Simulation summary

| Formula | Symmetry | System | Theory | Remark | Result | experimental value |
|---|---|---|---|---|---|---|
| wurtzite GaP | P63mc | - | PBEsol | - | a 3.831 angstrom; c lattice constant 6.315 angstrom; D_calc 4.167 g/cc; average nearest-neighbor distance 2.351 angstrom; minimum distance from Ga to its nearest neighbors 2.351 angstrom; distance from gallium to the furthest atom in its first coordination sphere 2.361 angstrom | GaP (P63mc): a = 3.842, c = 6.335 Å (nanostructure, synchrotron X-ray diffraction); GaP (zincblende, F-43m): density 4138 kg/m³ (298 K) |
| WTiN2 | P-6m2 | external pressure of 4 GPa | PBEsol | doubtful: the average over energy may be far from the value at the Fermi level itself, and can even change the other way | DOS within ~0.2 eV of EF 0.469 states/eV per atom | - |
| ordered Ta0.5Nb0.5N | Pmma | [010] axis strained uniaxially by -1% | PBE | - | average volume per atom 11 A^3/atom | - |
| Hg8Se2Te3S3 | Pm | - | MACE-MPA-0 (machine-learned potential) | - | heat of formation -0.2 eV/atom | - |
| TaTi3Si8 | C222 | - | r2SCAN | - | DOS within ~0.4 eV of EF 0.257 states/eV per atom | - |
| P2Te2S | - | sheet | r2SCAN | - | calculated energy band gap 0.8 eV | - |
| NbCu3Se2S2 | Cmm2 | biaxially strained by +0.5% in the (001) plane | GLLB-SC | - | conduction-band effective mass 1.10 m_e | - |
| thortveitite-type indium germanate | - | external pressure of 3 GPa | HSE06@PBE | - | calculated energy band gap 3.9 eV | In2Ge2O7 (C2/m) at ambient pressure: band gap 4.43 eV |
| Li3OCl | Pm-3m | +1.5% biaxial strain in the (111) plane | PET-OMAD-S+D3(BJ) (machine-learned potential) | - | E_strained − E_unstrained 2.147 meV per atom; ⟨σ∥⟩ (tension positive) 2.139 GPa | - |
| TiZrHfN3 | P3m1 | - | SCAN | - | DOS within ~0.2 eV of EF 0.342 states/eV per atom | - |
| PbSnCl4 | P2/m | - | r2SCAN | doubtful: it includes the strain energy of another functional's geometry | heat of formation -1.2 eV/atom | - |
| Bi2SeTe2 | Cm | - | PBE+D3(BJ) | - | heat of formation -0.2 eV/atom | Bi2SeTe2 (R-3m): formation enthalpy -112 kJ/mol, or -0.232 eV/atom |
| Al2TiYO6 | I-42m | cell parameters taken from YLuAl2O6 | PBE | - | magnetic moment 0.1 μB/atom | - |
| SnBi | I-4m2 | - | WC | - | DOS within ~0.2 eV of EF 0.534 states/eV per atom; ⟨vF⟩ 10.75 10⁵ m/s | - |
| Zr2S3Se | P3m1 | - | r²SCAN+rVV10 | - | lowest ω_opt(Γ) (< 0 if imaginary) 27.97 1/cm | - |
| In4Sb2AsP | P-42m | - | PBE+D3(BJ) | - | calculated energy band gap 0.0 eV | - |
| InAlO3 | Imma | at 9 GPa | PBE | - | calculated Eg (direct) 2.040 eV | - |
| rock-salt AgCl | Fm-3m | +0.8% uniaxial strain along [001] | PBE | - | D_calc 5.396 g/cc; average nearest-neighbor distance 2.794 angstrom; minimum distance from Ag to its nearest neighbors 2.794 angstrom; distance from silver to the furthest atom in its first coordination sphere 2.825 angstrom; average transverse strain -0.320 % | unstrained AgCl (Fm-3m): density 5.5 g/cm³ (specific gravity) |
| L12 Fe3Pt | Pm-3m | - | LDA | doubtful | average volume per atom 12 A^3/atom | volume 14.49 Å³/atom (diffraction) |
| zinc-blende Si0.5Ge0.5 | - | -2.25% equibiaxial strain in (001), other strain components zero | PBEsol | - | lowest ω_opt(Γ) (< 0 if imaginary) 427.6 1/cm | - |
| EuGaAl3 | I-4m2 | +2% biaxial strain in the (001) plane, other dimensions held | LAK | doubtful | DOS within ~0.2 eV of EF 0.285 states/eV per atom; spin polarisation near the Fermi level 29.82 % | - |
| NiCo2Fe3 | P4/mmm | biaxially strained by +1.5% in the (001) plane | MEAM (force field) | - | average volume per atom 12 A^3/atom | - |
| Al2In4As5Sb | P1 | - | PBEsol | doubtful: it relaxed to a cell whose proportions differ from the given one's by over 8% | lowest ω_opt(Γ) (< 0 if imaginary) 26.07 1/cm | - |
| ordered W0.5Mo0.5S2 | P-6m2 | - | GFN1-xTB (tight binding) | doubtful: it relaxed to a cell whose proportions differ from the given one's by over 8% | average volume per atom 17 A^3/atom | - |
| Rb4CuPBr3 | P-6m2 | at 0.5 GPa | PBE | - | calculated energy band gap 0.0 eV | - |
| ordered CdSe0.5Te0.5 | P3m1 | - | PBEsol | - | average volume per atom 31 A^3/atom | - |
| Y2InGaN4 | P2/m | - | LDA | - | average volume per atom 12 A^3/atom | - |
| LaYO3 | P3m1 | -1.2% biaxial strain in the (0001) plane | PW91 | doubtful | orientationally averaged effective hole mass (harmonic average) 1.183 m_e | - |
| layered α-lithium metaaluminate | - | biaxially strained by -1% in the (0001) plane | PET-OMat-S (machine-learned potential) | - | average volume per atom 8 A^3/atom | unstrained LiAlO2 (P41212): volume 10.43 Å³/atom (345 K, diffraction) |
| SnHfSe2Te2 | - | isolated sheet | r²SCAN+rVV10 | doubtful | vacuum work function 5.6 eV | - |
| Pb2ZrTiO6 | P4mm | - | r²SCAN0 | - | calculated energy band gap 3.9 eV | - |
| Al2PAs | R3m | -0.75% biaxial strain in the (0001) plane | PBE | - | out-of-plane strain normal to (0001) 0.380 % | - |